In3AlAs4 (indium aluminum arsenide) (R3m), -2.4% biaxial strain in the (0001) plane by PBE+D3(BJ) -> volume 26.4 Å^3/atom
Ni-Ag-Sn compound Ni3Ag3Sn2 (P4mm), at 10 GPa by GGA-PBE -> volume 15.0 Å^3/atom
WMoS4 (tungsten molybdenum sulfide) (P-6m2), -1% uniaxial strain along [1-100] by PBE+D3(BJ) -> volume 17.2 Å^3/atom
β-Si3N4, +1% uniaxial strain along [11-20] by GFN1-xTB (tight binding) -> volume 11.4 Å^3/atom; vs expt.: unstrained Si3N4 (P63/m): volume = 10.42 Å³/atom (diffraction)